Computed values

Calculations on Ta4FeCu3 (P4/mmm) with DFT-LDA (remark: doubtful: it includes the strain energy of another functional's geometry) yield an E_f of 0.08 eV/atom.
With PET-OMat-S (machine-learned potential), we obtain for Co2Ir6Ni (Fmmm) a bulk modulus K of 268 GPa.
Calculations on SrAgGe3 (I4mm) with r2SCAN meta-GGA (remark: without LO-TO splitting) yield a highest phonon wavenumber at q = 0 (without LO–TO splitting) of 207 cm^-1.
With N12, we obtain for Pb4SnS3Se2 (I4/mmm) (+2% uniaxial strain along [110], other dimensions held) a computed band-gap energy of 0.32 eV.
Calculations on CaLa3Au2Si2 (P1) with r2SCAN meta-GGA yield a cell volume per atom of 26.9 Å^3/atom.
With DFT (PBEsol), we obtain for Ti3Rh6Fe2Ir (C2/m) a mass density of 10.95 g/cc, a mean nearest-neighbour distance of 2.613 Å, a cell length a of 9.136 Å, a unit-cell edge length b of 5.414 Å, a lattice constant c of 6.538 Å and a conventional-cell β of 92.76 deg.
Calculations on MnFeCo2Pd6 (P2_1/m) with HISS yield a density of states N(E) averaged over approximately E_F ± 0.4 eV of 0.287 states/eV per atom, a spin polarization around the Fermi energy of -25.43 % and a maximum local spin moment of 4.450 μB.
Calculations on Mn2Fe3Pt2Pd (Pmm2) with DFT (PBEsol) (remark: not the ground state; without LO-TO splitting) yield a highest phonon wavenumber at q = 0 (without LO–TO splitting) of 280 cm^-1.
With r2SCAN meta-GGA, we obtain for tetragonal indium(II) telluride a cell length a of 8.601 Å, a lattice constant c of 7.211 Å, a mass density of 6.037 g/cc, a mean nearest-neighbour distance of 3.025 Å, a distance from tellurium to the closest atom in its first coordination shell of 2.832 Å and a distance from Te to its farthest first-shell neighbor of 2.832 Å. Experimentally, it has a = 8.437, c = 7.139 Å (TlSe type, tetragonal) and a density of 6.29 g/cm³ (tetragonal).
With r2SCAN meta-GGA, we obtain for In3Al2N4As (Imm2) a density of states N(E) averaged over approximately E_F ± 0.2 eV of 0.081 states/eV per atom.
Calculations on Nb2PdS4 (C2/m) with PET-MAD-S 1.6 (machine-learned potential) (remark: without LO-TO splitting) yield a highest phonon wavenumber at q = 0 (without LO–TO splitting) of 373 cm^-1.
Calculations on Fe2Co2Al3Si (P4mm) with PET-OMat-S (machine-learned potential) yield a cell volume per atom of 11.4 Å^3/atom.
With r2SCAN meta-GGA, we obtain for a nanosheet of zirconium silicon telluride (ZrSiTe) (+2% uniaxial strain along a shortest lattice vector) a work function Φ of 4.88 eV.
Calculations on MgIrRuMnC (Pmmm) with r2SCAN meta-GGA (remark: not the ground state) yield a bulk modulus K of 193 GPa.
With rVV10, we obtain for C6H7FO3 (P1) (at 2 GPa) a directionally averaged hole effective mass (harmonic mean) of 4.993 m_0.
Calculations on C3I3N3 (R-3c) (at 1.5 GPa) with DFT-LDA yield an effective mass of electrons of 0.70 m_0.
With MS1, we obtain for Zr6AlGaN2 (Amm2) a density of states N(E) averaged over approximately E_F ± 0.2 eV of 0.549 states/eV per atom.
Calculations on NaAu3ZrSe2S2 (Cmm2) (on the lattice of NaAg3ZrSe2S2) with r2SCAN0+SOC yield a computed lowest direct bandgap of 1.873 eV and a median photon energy hν for optical transitions of 5.858 eV.
Calculations on PbMoF6 (R-3m) with r2SCAN meta-GGA yield a cell volume per atom of 13.8 Å^3/atom.
Calculations on TaIr2Co (Amm2) with r2SCAN meta-GGA yield an E_f of -0.50 eV/atom.
With DFT (PBEsol), we obtain for FeSb2O6 (P-31m) (P-31m order with 33% unlike pairs) (remark: doubtful) a ΔE relative to the P-31m ordered structure (67% unlike pairs) of -8.507 meV per atom.
With rVV10, we obtain for NiPtO4 (P-3m1) (-3% uniaxial strain along [0001], other dimensions held) a total energy per atom referenced to zero strain of 1.914 meV per atom and a uniaxial tensile stress (negative in compression) of -1.969 GPa.
With TM, we obtain for PtMo2Te3Se3 (R3) a density of states N(E) averaged over approximately E_F ± 0.2 eV of 0.733 states/eV per atom.
With HSE06 hybrid DFT, we obtain for tantalum monoboride (TaB) (Pnma) a bulk modulus K of 307 GPa. Experiment gives TaB (Cmcm) a bulk modulus of 302 GPa (compression measurement).